Computed values

1. LiSr2Nb3O10 (space group I-4m2): r²SCAN D_calc 4.82 g/cm^3, decomposition energy ΔEd (compound minus competing phases) 38 meV/atom, cohesive energy of the solid 6.35 eV per atom
2. magnesium bismuthide (space group Ia-3), spin polarization neglected: r²SCAN theoretical min. direct gap 1.04 eV
3. Li2Mn3CuP3 (space group P-4m2): r²SCAN maximum atomic magnetic moment μ_max 3.78 Bohr magnetons, Js 0.00 T, energy by which FM order is favored over the best competing order -500 meV per magnetic atom
4. LaGaN2 (space group I-42d): r²SCANh theoretical band gap 2.98 eV
5. Cu5FeS4 (space group P-42m): r²SCAN D_calc 5.26 g/cm^3, decomposition energy ΔEd (compound minus competing phases) 49 meV/atom, cohesive energy of the solid 3.90 eV per atom [experiment: Cu5FeS4 (bornite, Pbca): density = 5.06 g/cm³]
6. Li9Ag3Bi4 (space group P-43m): r²SCAN theoretical band gap 0.00 eV
7. ScNbIn2 (space group P4/mmm): r²SCAN average volume per atom 20.5 Å3/atom
8. AgTiO2F (space group I4/mcm): HSE theoretical min. direct gap 2.77 eV
9. NpPtGa (space group P2_13): r²SCAN formation enthalpy -0.84 eV per atom
10. AuBe (space group P2_13): GGA-PBE shear modulus 44.6 GPa, modulus of elasticity 122 GPa
11. RbTl4Br5 (space group P4/mmm): HSE theoretical min. direct gap 2.74 eV, bandgap calculated with spin–orbit coupling (SOC) 2.07 eV
12. YBeB4 (space group Pbam): r²SCAN total magnetic moment per atom 0.00 μ_B/atom
13. LiNiCuAl (space group F-43m): r²SCAN bulk modulus B 114 GPa
14. Ti2Ni5Pd (space group Cmcm): GGA-PBE D_calc 8.31 g/cm^3, decomposition energy ΔEd (compound minus competing phases) 31 meV/atom, cohesive energy of the solid 5.24 eV per atom, total DOS at the Fermi energy 0.21 per eV per atom
15. CuSiO3 (space group C2/c): rev-vdW-DF2 average volume per atom 10.5 Å3/atom [experiment: CuSiO3 (R-3): volume = 15.50 Å³/atom (diffraction)]
16. Y3FeCd3Sb2 (space group P-62m): GGA-PBE maximum atomic magnetic moment μ_max 2.41 Bohr magnetons, Js 0.00 T, magnitude of the spin polarization at the Fermi level 0.0 %, energy by which FM order is favored over the best competing order -168 meV per magnetic atom
17. sodium manganese dioxide (space group Pmmn): r²SCAN+rVV10 average volume per atom 10.6 Å3/atom [experiment: volume = 10.84 Å³/atom (diffraction)]
18. La2Ti3O9 (space group Cmmm): r²SCAN D_calc 5.35 g/cm^3, decomposition energy ΔEd (compound minus competing phases) 39 meV/atom, cohesive energy of the solid 6.93 eV per atom
19. La2GdO4Br (space group P4/mmm): r²SCAN+rVV10 average volume per atom 18.8 Å3/atom
20. ditantalum boride (space group I4/m), spin polarization neglected: GGA-PBE formation enthalpy -0.54 eV per atom
21. Tl2HgSnS4 (space group I-42m): an optimally tuned hybrid with spin-orbit coupling theoretical band gap 1.43 eV
22. Tl2HfF6 (space group P-3m1): HSE theoretical band gap 6.15 eV
23. LiSrInAs2 (space group I-4m2): r²SCAN formation enthalpy -0.89 eV per atom
24. protactinium monoxide (space group Fm-3m), spin polarization neglected: r²SCAN D_calc 13.77 g/cm^3, cohesive energy of the solid 7.16 eV per atom, total DOS at the Fermi energy 2.039 per eV per atom [experiment: PaO (fcc, Fm-3m): density = 13.439 g/cm³]